Calculated properties

compound; symmetry; system; functional; remark; result; expt.
Be4GeSn; R-3m; -; DFT (PBEsol); -; bulk modulus K 86 GPa; -
YMgAl; P-62m; -; DFT (PBEsol); -; average DOS within approximately ±0.2 eV of the Fermi level 0.610 states/eV per atom; -
wolframite-type ScTaO4; P2/c; -; r2SCAN meta-GGA; without LO-TO splitting; highest Γ-point phonon frequency 831 1/cm; -
ZrAuAl; F-43m; -; DFT (PBEsol); -; E_form -0.6 eV/atom; -
Sn2Ta2O7; C2/m; -; SevenNet-l3i5 (machine-learned potential); -; average volume per atom 14 Å3/atom; Sn2Ta2O7 (Fd-3m): volume 13.04 Å³/atom (diffraction)
Hf3NbC4; Pm-3m; -; HSE03; -; theoretical energy band gap 0.0 eV; -
MgPt2In; P4/mmm; -; PET-MAD-S 1.6 (machine-learned potential); without LO-TO splitting; highest Γ-point phonon frequency 316 1/cm; -
BaPbBiTaO6; Cm; -; r2SCAN meta-GGA; -; minimum optical phonon frequency ω_min at the Γ point (imaginary modes negative) 49.95 1/cm; -
NbRu3Al2; Cmmm; -; HSEsol; -; average DOS within approximately ±0.2 eV of the Fermi level 0.205 states/eV per atom; -
chalcopyrite CdGeAs2; -; +1.5% strain applied along the [110] axis; r2SCAN meta-GGA; -; "E_strained − E_unstrained 1.349 meV per atom; uniaxial stress (tension positive) 1.128 GPa"; -
Ta3WCo2; Fmm2; under biaxial strain of +1.5% in the (001) plane; MACE-MPA-0 (machine-learned potential); -; "E_strained − E_unstrained 6.508 meV per atom; mean in-plane stress (negative in compression) 4.612 GPa"; -
TiPdCuIn; F-43m; -; DFT (PBEsol); without LO-TO splitting; highest Γ-point phonon frequency 203 1/cm; -